Crystal	Symmetry	Case	Theory	Volume per atom [Å3/atom]	observed
In3Ag5O4	C2/m	-	PBE	20.4	-
L12 TiPt<sub>3</sub>	-	(001)-plane biaxial strain: +2.4%	AM05	15.0	unstrained TiPt3 (Pm-3m): volume 14.80 Å³/atom (diffraction)
HfTaN<sub>2</sub>	C2	-	r2SCAN	11.1	-
rutile tungsten(IV) oxide	P4<sub>2</sub>/mnm	(001)-plane biaxial strain: +1.6%	PBEsol	11.3	unstrained WO2 (P21/c): volume 11.09 Å³/atom (diffraction)
ordered K<sub>0.25</sub>Na<sub>0.75</sub>NiF<sub>3</sub>	Pm	-	PBE+U	12.3	-
ordered Ba<sub>0.5</sub>Sr<sub>0.5</sub>TiO<sub>3</sub>	Pmm2	-	PET-MAD-S 1.6 (machine-learned potential)	12.5	-
PtS2	P-3m1	-1.6% biaxial strain in the (0001) plane	PBE+D3(BJ)	17.2	unstrained PtS2 (P-3m1): volume 18.26 Å³/atom (diffraction)
La<sub>2</sub>FeAlO<sub>6</sub>	P4/mmm	-	PBEsol	10.9	-
wurtzite cadmium monosulfide	P6<sub>3</sub>mc	-	PBE+D3	24.9	volume 25.12 Å³/atom (diffraction)
TaNb2P3	Fdd2	-	BLYP	16.8	-
ordered In<sub>0.5</sub>Ga<sub>0.5</sub>N	P3m1	-	PW91	14.0	-
zinc-blende indium monophosphide	-	-	PET-OMat-S (machine-learned potential)	26.5	volume 25.27 Å³/atom (diffraction)